{"compound": "La₂ScInO₆", "space_group": "P2₁/c, No. 14", "method": "evGW0@r2SCAN", "calculated widest gap near the Fermi level [eV]": 5.638, "calculated gap between filled and empty levels [eV]": 5.638}
{"compound": "InS", "space_group": "Pnnm", "system": "Ir substituting for S, 1 in 16", "method": "HSE06", "calculated widest gap near the Fermi level [eV]": 1.508, "calculated gap between filled and empty levels [eV]": 0.000, "experiment": "undoped InS (β, orthorhombic, Pnnm): band gap = 2.07 eV (indirect)"}
{"compound": "baddeleyite (zirconia)", "system": "ruthenium at the zirconium position, 12.5% Ru-doped", "method": "r²SCAN", "remark": "doubtful", "calculated widest gap near the Fermi level [eV]": 0.904, "experiment": "undoped ZrO2 (P21/c): band gap = 5.5 eV"}
{"compound": "Hf₃SnSSe₇", "space_group": "P3m1, No. 156", "method": "HSE06+D3(BJ)", "calculated widest gap near the Fermi level [eV]": 1.121, "calculated gap between filled and empty levels [eV]": 1.121}